Task: estimate the r²SCAN result for Sr4CuZnW2O12 (space group P4/m) (remark: without LO-TO splitting).
Answer: ω_max(Γ) 846 cm^-1

Q: What does r²SCAN give for tetragonal NdVO4 (remark: without LO-TO splitting)?
A: The ω_max(Γ) is 898 cm^-1.
Experiment gives NdVO4 (I41/amd) a highest zone-centre phonon of 871 cm⁻¹ (Raman).

Q: What does r²SCAN give for Ta2Mo2C3 (space group C2/m) (remark: without LO-TO splitting)?
A: The ω_max(Γ) is 706 cm^-1.

Task: estimate the r²SCAN result for Ba2Nb2TeO10 (space group Pbca) (remark: without LO-TO splitting).
Answer: ω_max(Γ) 881 cm^-1

Q: What does r²SCAN give for Fe3AlC (space group R-3m) (remark: without LO-TO splitting)?
A: The ω_max(Γ) is 703 cm^-1.

Task: estimate the r²SCAN result for NaBaP3O6N3H3 (space group C2/m) (remark: without LO-TO splitting).
Answer: ω_max(Γ) 3438 cm^-1

Task: estimate the r²SCAN result for Ca3Ge(SO4)2(OH)6·3H2O (space group P63/mmc) (remark: without LO-TO splitting).
Answer: ω_max(Γ) 3610 cm^-1

Q: What does r²SCAN give for Sr2CeO4 (space group Pbam) (remark: without LO-TO splitting)?
A: The ω_max(Γ) is 565 cm^-1.

Q: What does r²SCAN+rVV10 give for C8H12CoN2O4S (space group Pmc21) (remark: without LO-TO splitting)?
A: The ω_max(Γ) is 3499 cm^-1.

Q: What does r²SCAN give for BeP2O6 (space group C2221) (remark: has imaginary modes; without LO-TO splitting)?
A: The ω_max(Γ) is 1406 cm^-1.

Q: What does r²SCAN give for Li4Y3BiSe8 (space group R-3m) (remark: without LO-TO splitting)?
A: The ω_max(Γ) is 265 cm^-1.

Q: What does r²SCAN give for L12 TaRh3 (remark: without LO-TO splitting)?
A: The ω_max(Γ) is 229 cm^-1.

Q: What does r²SCAN+rVV10 give for Sr3SnTe4 (space group P4/mmm) (remark: has imaginary modes; without LO-TO splitting)?
A: The ω_max(Γ) is 140 cm^-1.

Task: estimate the r²SCAN+rVV10 result for BaTm2S4 (space group Pnma) (remark: without LO-TO splitting).
Answer: ω_max(Γ) 335 cm^-1

Task: estimate the r²SCAN+U result for BaNi2Sn2O7 (space group I4/mmm) (remark: without LO-TO splitting).
Answer: ω_max(Γ) 732 cm^-1

Task: estimate the r²SCAN result for ZrMnSi (space group Pnma) (remark: without LO-TO splitting).
Answer: ω_max(Γ) 379 cm^-1

Task: estimate the PBEsol+U result for La2CuO4 (space group Cmce) (remark: without LO-TO splitting).
Answer: ω_max(Γ) 667 cm^-1
Experiment gives it a highest zone-centre phonon of 684 cm⁻¹ (10 K, infrared reflectance with Kramers-Kronig analysis).

Task: estimate the r²SCAN result for Ba3Al2Ge2 (space group Immm) (remark: without LO-TO splitting).
Answer: ω_max(Γ) 360 cm^-1

Task: estimate the r²SCAN result for half-Heusler ZrIrAs (remark: without LO-TO splitting).
Answer: ω_max(Γ) 220 cm^-1

Q: What does r²SCAN give for RbZn2(BO3)Cl2 (space group R32) (remark: without LO-TO splitting)?
A: The ω_max(Γ) is 1262 cm^-1.

Q: What does r²SCAN give for norsethite BaMg(CO3)2 (space group R-3m) (remark: has imaginary modes; without LO-TO splitting)?
A: The ω_max(Γ) is 1462 cm^-1.

Task: estimate the r²SCAN result for Ba3Cu2O5 (space group Immm) (remark: without LO-TO splitting).
Answer: ω_max(Γ) 491 cm^-1

Task: estimate the r²SCAN result for Ba(BF4)F (space group Pmn21) (remark: has imaginary modes; without LO-TO splitting).
Answer: ω_max(Γ) 1167 cm^-1

Task: estimate the r²SCAN result for YAgW2O8 (space group P2/c) (remark: without LO-TO splitting).
Answer: ω_max(Γ) 900 cm^-1

Q: What does r²SCAN+rVV10 give for PtSnSe4 (space group P2/m) (remark: without LO-TO splitting)?
A: The ω_max(Γ) is 234 cm^-1.

Task: estimate the PBEsol+U result for Bi2RuO5 (space group P21/c) (remark: without LO-TO splitting).
Answer: ω_max(Γ) 683 cm^-1

Q: What does r²SCAN give for η-Ti3NiAl2N (remark: without LO-TO splitting)?
A: The ω_max(Γ) is 549 cm^-1.

Task: estimate the r²SCAN+rVV10 result for Rb3PS4 (space group Pnma) (remark: without LO-TO splitting).
Answer: ω_max(Γ) 563 cm^-1

Task: estimate the r²SCAN result for paraelectric LiNbO3 (space group R-3c) (remark: has imaginary modes; without LO-TO splitting).
Answer: ω_max(Γ) 883 cm^-1
As measured, LiNbO3 (R-3) has a highest zone-centre phonon of 738 cm⁻¹ (powder, Raman scattering).

Q: What does r²SCAN+U give for Cs2NaMnF6 (space group C2/m) (remark: without LO-TO splitting)?
A: The ω_max(Γ) is 579 cm^-1.

Q: What does r²SCAN+rVV10 give for chalcopyrite LiGaTe2 (space group I-42d) (remark: without LO-TO splitting)?
A: The ω_max(Γ) is 324 cm^-1.
Experimentally, LiGaTe2 (I-42d) has a highest zone-centre phonon of 340 cm⁻¹ (Raman and infrared spectra).

Task: estimate the r²SCAN result for NiB (space group Pnma) (remark: without LO-TO splitting).
Answer: ω_max(Γ) 792 cm^-1